First-principles data

## hexagonal intermetallic Be₅Hf [P6/mmm, no. 191]
PET-OMAD-S (machine-learned potential) results
shear modulus (Hill average): 103.7 GPa
Young's modulus (Hill average): 240.5 GPa
elastic constant C11: 226.2 GPa
elastic constant C12: 85.13 GPa
elastic constant C13: 45.34 GPa
elastic constant C33: 256.7 GPa

## monoclinic In₅Sb₂As₃ [C2, no. 5]
r2SCAN results
energy of formation: -0.32 eV per atom

## monoclinic VMoTe₄ (vanadium molybdenum telluride) [P2/m, no. 10]
PET-OMat-S (machine-learned potential) results
energy of formation: -0.22 eV per atom

## monoclinic SnNbSe₂Te₂ [P2/m, no. 10]
rSCAN results
calculated band gap: 0.00 eV

## orthorhombic NbOS [Pmn2₁, no. 31]
SCAN results
density of states within about 0.2 eV of the Fermi level: 0.439 states/eV per atom

## monoclinic Ni₂Pt₂GeSi₃ [Pm, no. 6], -2% biaxial strain in the (010) plane
LDA results
calculated band gap: 0.00 eV

## trigonal CuNiSe₂ (copper nickel selenide) [P3m1, no. 156], -1% biaxial strain in the (0001) plane
r2SCAN results
lattice constant a: 3.768 Å
lattice constant c: 17.67 Å
density: 6.423 g/cm³
mean distance to the nearest neighbour: 2.329 Å
shortest distance from Ni to its first shell of neighbours: 2.310 Å
longest distance from Ni to its first shell of neighbours: 2.605 Å

## FeCo2PtNi4 [P4mm]
EAM (force field) results
volume: 11.3 Å³ per atom

## VBN2 [P-6m2]
LDA results
remark: not the ground state; doubtful: it relaxed to a cell whose proportions differ from the given one's by over 8%
energy of formation: -0.18 eV per atom

## La2NiSiO6 [P4/mmm]
SevenNet-0 (machine-learned potential) results
volume: 11.3 Å³ per atom

## tetragonal Na₂Tl₂OBr₂ [I4/mmm, no. 139]
PBE+D3(BJ) results
energy of formation: -1.06 eV per atom

## NbSSe, sheet
PBE results
mean distance to the nearest neighbour: 2.523 Å
height between the outermost atoms: 3.230 Å
lattice constant a: 3.409 Å
mean distance from the Nb site to its 6 nearest neighbours: 2.547 Å

## monoclinic PbTiTa₂Se₈ (lead titanium tantalum selenide) [Cm, no. 8], +1.6% biaxial strain in the (001) plane
PBEsol results
energy relative to the unstrained cell: 3.977 meV/atom
mean in-plane stress, positive in tension: 1.541 GPa

## WMoTe4, sheet
MACE-MPA-0 (machine-learned potential) results
mean in-plane Young's modulus of the sheet: 70.27 N/m

## kieserite-type H₂CoSeO₅, -3% biaxial strain in the (001) plane, other dimensions held
PBE results
largest spin moment on one atom: 2.588 μB
energy relative to the unstrained cell: 10.90 meV/atom
mean in-plane stress, positive in tension: -5.085 GPa

## trigonal MnZnO₂ (manganese zinc oxide) [P3m1, no. 156]
PBEsol results
remark: not the ground state
net moment: 1.24 μB per atom

## trigonal Hf₃V₂Se₁₀ (hafnium vanadium selenide) [P3̄m1, no. 164], -1.5% biaxial strain in the (0001) plane
PBE+D3(BJ) results
spin polarisation near the Fermi level: 51.86 %
mean in-plane stress, positive in tension: -1.893 GPa

## ZnGa2Se4 [I-4], on the lattice of ZnIn2Se4
PBE results
remark: doubtful
static permittivity: 12.2

## trigonal Te [P3221], +1.6% uniaxial strain along [11-20]
PBEsol results
volume: 31.9 Å³ per atom
measured: unstrained Te (P3121): volume 34.00 Å³/atom (diffraction)

## tetragonal Sr₂SO [P4/mmm, no. 123]
PBEsol results
volume: 22.3 Å³ per atom

## orthorhombic Sr₄CrTaO₈ (strontium chromium tantalum oxide) [Cmmm, no. 65]
PBE+U results
lattice constant a: 5.614 Å
lattice constant b: 12.77 Å
lattice constant c: 5.608 Å

## hexagonal Co₄AlGe (cobalt aluminum germanide) [P6̄m2, no. 187]
PBE results
density of states within about 0.2 eV of the Fermi level: 1.604 states/eV per atom
spin polarisation near the Fermi level: -63.30 %
largest spin moment on one atom: 1.058 μB

## tetragonal SiGe [I4̄m2, no. 119]
PBEsol results
volume: 16.6 Å³ per atom

## NbP [Fm-3m]
PBE results
volume: 16.3 Å³ per atom